Computed values

| compound | symmetry | experimental value | theory | result |
|---|---|---|---|---|
| SnP2O7 | P63/m | SnP2O7 (Pa-3): volume 14.04 Å³/atom (diffraction) | r²SCAN+rVV10 | volume 13.5 Å³ per atom |
| SiTeS | P21/c | - | HSE06+D3 | volume 27.1 Å³ per atom |
| Mn2InSbO6 | P1 | - | r²SCAN+U | volume 12.5 Å³ per atom |
| Sr3Al3TaSi2O14 | P321 | - | G0W0 from r²SCAN | computed band gap by G0W0 7.57 eV |
| Sr3Sc2O6 | I4/mmm | - | r²SCAN | bulk modulus 113 GPa |
| TiRuIrAl | Pmma | - | r²SCAN | volume 13.9 Å³ per atom |
| KMnSe2 | I-4m2 | - | r²SCAN | volume 26.7 Å³ per atom |
| BiZnO3 | R3 | - | HSE06 | computed band gap 2.17 eV |
| Ba2LaYPd4 | Pmm2 | - | r²SCAN | volume 27.7 Å³ per atom |
| Ga2Al8As5P5 | C2 | - | HSE06 | formation energy -0.64 eV per atom |
| Ti3Nb2Au3C4 | P63/mmc | - | GGA-PBEsol | formation energy -0.61 eV per atom |
| TlBaBi2Nb3O12 | R32 | - | r²SCAN | energy above competing phases 80 meV/atom |